crystal  space group  case  theory  remark  average volume per atom [A^3/atom]  measured
orthorhombic Mg₃MoP₄  No. 31  -0.5% uniaxial deformation along [100]  HSE06  -  23.6  -
ilmenite nickel titanate  -  -1% uniaxial deformation along [0001]  SevenNet-l3i5 (machine-learned potential)  not the ground state  10.3  unstrained NiTiO3 (R-3): volume = 10.11 Å³/atom (diffraction)
Nb3V3C2N4  P3m1  -  HSE06  -  9.7  -
orthorhombic Ir₂RuW  No. 38  -  r²SCAN+SOC  -  14.3  -